Computed values

Crystal & Space group & Case & Functional & Remark & Result & observed \\
\hline
braunite (Mn$_7$SiO$_{12}$) & - & - & optB88-vdW & - & calculated bandgap energy 0.16 eV & - \\
Y-Ag compound YAg & Pm-3m & - & PBE+D3 & - & cell volume per atom 23.2 Å³ per atom & volume 23.52 Å³/atom (diffraction) \\
CaCl2-type CaBr$_2$ & Pnnm & - & LAK & - & calculated bandgap energy 5.21 eV & - \\
vacancy-ordered double perovskite Cs$_2$TeBr$_6$ & - & geometry from r2SCAN plus rVV10 nonlocal correlation & B3LYP & - & calculated direct band gap 3.20 eV & - \\
β-LiGaO$_2$ & - & - & HSEsol & - & lattice parameter a 5.362 Å; unit cell dimension b 6.312 Å; lattice constant c 4.968 Å & a = 5.395, b = 6.367, c = 5.005 Å (diffraction, on the paper's own axes) \\
NaVSi2O6 & C2/c & - & hybrid DFT (HSE06) & - & c$_{33}$ 287 GPa; c$_{44}$ 63.9 GPa; c$_{66}$ 94.3 GPa & - \\
Re4Si7 & Cm & on the r2SCAN structure & r²SCAN+DMFT at 600 K with a fixed double counting, paramagnetic & - & calculated bandgap energy 0.00 eV & ReSi1.75 (alloy, triclinic, P1): band gap 0.12 eV (298 K, indirect, optical measurements) \\
Co-Mn-Sn compound Co$_2$MnSn & Fm-3m & - & PBE0 & in its own antiferromagnetic order & total magnetic moment per atom 0.00 Bohr magnetons per atom & saturation moment per atom 1.27 μB \\
monoclinic CuF$_2$ & P2$_1$/c & - & OFR2 & - & ΔE$_f$ -1.55 eV atom⁻¹ & formation enthalpy -131.2 kcal/mol (298 K) \\
hexagonal FeGe & P6/mmm & - & RPBE & in its own antiferromagnetic order & total magnetic moment per atom 0.00 Bohr magnetons per atom & FeGe (cubic B20, P213): saturation moment per atom 0.5 μB \\
rock-salt NaBr & Fm-3m & - & r²SCANh & of the electrons alone, at long wavelengths & index of refraction (n) 1.64; refractive index anisotropy (Δn) 0.000 & refractive index 1.641 (NaCl type, at 589 nm, 291 K) \\
TiN (titanium nitride) & - & - & AM05 & the same as without the splitting, since it is a metal in AM05 & highest zone-centre mode frequency (LO/TO splitting included) 537 cm^-1 & - \\
orthorhombic MoO$_3$ & - & - & revPBE+D3 & D3 may have made this false & cell volume per atom 12.8 Å³ per atom & volume 12.68 Å³/atom (diffraction) \\
LiSrAlF$_6$ (LiSAF) & - & - & rev-vdW-DF2 & - & ΔE$_f$ -3.71 eV atom⁻¹ & - \\
2-MnP$_4$ & P-1 & - & HSEsol & - & calculated bandgap energy 1.56 eV & MnP4 (monoclinic 8-layer (8L), C2/c): band gap 0.28 eV (single crystal, thermal gap, twice the resistivity activation energy, resistivity vs temperature) \\
antifluorite Mg2Ge & Fm-3m & - & B3LYP & - & aggregate shear modulus 46.6 GPa; polycrystalline Young's modulus E 108 GPa; effective isotropic Poisson ratio 0.155; c$_{11}$ 117 GPa; c$_{12}$ 19.3 GPa; c$_{13}$ 19.3 GPa & shear modulus 46.8 GPa (Voigt average from measured stiffnesses), C11 118 GPa (single crystal, 298 K, adiabatic), C12 23 GPa \\
Th3P4-type La$_3$Se$_4$ & - & - & vdW-DF3-opt2 & - & ΔE$_f$ -2.08 eV atom⁻¹ & formation enthalpy -1340 kJ/mol (298 K) \\
rutile ZnF$_2$ & - & - & HSEsol & - & high-frequency dielectric constant 2.33 & - \\
monoclinic ZnWO$_4$ & - & - & rVV10 & - & cell volume per atom 11.4 Å³ per atom & volume 11.07 Å³/atom (293 K, diffraction) \\
hexagonal ReB$_2$ & - & - & rVV10 & - & lattice parameter a 2.925 Å; lattice constant c 7.542 Å & a = 2.899, c = 7.475 Å (powder, 300 K, X-ray diffraction) \\
LaAu2Ge2 & I4/mmm & - & optB88-vdW & - & v$_L$ 3.35 km s⁻¹; transverse speed of sound 1.56 km s⁻¹; T$_D$ 188 K & - \\
2H-WSe$_2$ & P6$_3$/mmc & - & BEEF-vdW & - & ΔE$_f$ -0.50 eV atom⁻¹ & formation enthalpy -190 kJ/mol (at 298 K) \\
LiBO$_2$ & P2$_1$/c & - & HSE06+D3 & - & calculated direct band gap 7.72 eV & optical gap 7.56 eV (vacuum-UV transmission cutoff) \\
Li(H$_2$SeO$_3$)(HSeO$_3$) & Pc & at the r2SCAN geometry & HISS & - & calculated direct band gap 6.70 eV & optical gap 4.9 eV (single crystal, 293 K, optical absorption edge) \\